Computed values

zinc-blende AlP, +1% equibiaxial strain in (110)
functional: PBEsol
cell volume per atom: 20.7 Å³/atom

orthorhombic ordered Cd0.5Zn0.5Te (#26), [100]–[001] shear strain: +1.5%
functional: r2SCAN
calculated bandgap: 1.39 eV

MgZr2Al (P4/mmm)
functional: r2SCAN
cell volume per atom: 20.4 Å³/atom

Sc4InGeC2 (P-6m2)
functional: SevenNet-l3i5 (machine-learned potential)
frequency of the lowest Γ-point optical mode (negative values denote imaginary frequencies): 61.54 cm-1

orthorhombic Y2RhAgAl4 (#38)
functional: HISS+SOC
electronic density of states near the Fermi level (within about 0.2 eV): 0.333 states/eV per atom

tetragonal LaAuZnGa2 (#119)
functional: HSE06
electronic density of states near the Fermi level (within about 0.2 eV): 0.295 states/eV per atom

hexagonal Hf4ZnInN2 (#187)
functional: PBEsol
room-temperature resistivity: 45.6 μΩ·cm

monoclinic CoPS4 (#12)
functional: HSEsol
calculated bandgap: 1.30 eV

trigonal Hf2Zr2O (#164)
functional: r2SCAN-L
cell volume per atom: 18.7 Å³/atom

trigonal Hg2Zn4SeTe5 (#156)
functional: SOGGA
formation energy: -0.27 eV per atom

trigonal GaSnSe3 (#162), (0001) in-plane biaxial strain of +1.5%, no out-of-plane cell relaxation
functional: r2SCAN+D3(BJ)
remark: doubtful: the gap is so narrow that the bands may be crossed or inverted
calculated bandgap: 0.14 eV

cubic CsRbAuBr (#216), in the CsRbAuI lattice
functional: HSE06
calculated bandgap: 3.67 eV

cubic HfRuTe (#216)
functional: LDA
remark: doubtful: the gap is so narrow that the bands may be inverted
m_h* (harmonic average over directions): 0.303 m_e

K3RbGe2As4 (Cm), +2% uniaxial strain along [100]
functional: HSE06
calculated minimum direct band gap: 1.811 eV

rhombohedral LiScAlBiO6 (#146)
functional: BEEF-vdW
m_h* (harmonic average over directions): 3.651 m_e
G_H: 67.33 GPa
polycrystalline Young's modulus (Hill): 171.4 GPa
elastic stiffness coefficient c11: 225.7 GPa
elastic stiffness coefficient c12: 92.63 GPa
elastic stiffness coefficient c13: 65.97 GPa

orthorhombic Sc2TiN3 (#71)
functional: r2SCAN
formation energy: -2.11 eV per atom

monoclinic RbAgAlF6 (#5)
functional: HSE06
remark: without LO-TO splitting
highest phonon wavenumber at q = 0 (without LO–TO splitting): 618 cm-1

Sn4C3Ge (I-42m)
functional: r2SCAN
density: 6.450 g/cm³
mean nearest-neighbour distance: 2.257 Å
lattice parameter a: 5.338 Å
unit-cell edge length c: 10.54 Å
avg. NN distance at the Sn site (3 neighbors): 2.239 Å

tetragonal Sc2RuZn2 (#139)
functional: TM
formation energy: -0.40 eV per atom

tetragonal YNbO4
functional: HSE06
calculated bandgap: 5.45 eV
expt.: YNbO4 (monoclinic fergusonite, C2/c): band gap = 4.56 eV (powder, 300 K, diffuse reflectance)

rhombohedral KZn2Cd2As3 (#166)
functional: HSE06
electronic density of states near the Fermi level (within about 0.2 eV): 0.031 states/eV per atom

W4Rh (R-3m)
functional: PBEsol
remark: without LO-TO splitting
highest phonon wavenumber at q = 0 (without LO–TO splitting): 190 cm-1

trigonal In2AlP3 (#164), -3% equibiaxial strain in (0001)
functional: LDA
calculated bandgap: 0.00 eV

Ba2ScNbO6 (C2/m), on the lattice of Sr2ScNbO6
functional: r2SCAN
remark: without LO-TO splitting
highest phonon wavenumber at q = 0 (without LO–TO splitting): 867 cm-1

monoclinic CsK2Ag3C6 (#12)
functional: PBEsol
remark: doubtful: it relaxed to a cell whose proportions differ from the given one's by over 8%
m_e*: 0.50 m_e

tetragonal HfPdCuSn2 (#119)
functional: HSE12s+SOC
electronic density of states near the Fermi level (within about 0.2 eV): 0.306 states/eV per atom

HfPd2Cu (I4/mmm)
functional: r2SCAN+SOC
formation energy: -0.65 eV per atom

tetragonal MoPd3 (#139)
functional: r2SCAN
frequency of the lowest Γ-point optical mode (negative values denote imaginary frequencies): 139.3 cm-1

anatase-type ZrO2
functional: LDA
remark: without LO-TO splitting
highest phonon wavenumber at q = 0 (without LO–TO splitting): 633 cm-1
expt.: ZrO2 (monoclinic, P21/c): highest zone-centre phonon = 757 cm⁻¹ (highest Raman-active mode, Raman spectroscopy)

Na4Hg4TeSe3 (Cm)
functional: r2SCAN
average ε_∞: 6.075
n_∞ (orientational average): 2.465

cubic NbIrPb (#216), in the NbIrSn lattice
functional: HSE06
calculated bandgap: 1.44 eV

LiAlTe2O8 (C2/m), on the lattice of LiAlSe2O8
functional: PBEsol
remark: without LO-TO splitting
highest phonon wavenumber at q = 0 (without LO–TO splitting): 856 cm-1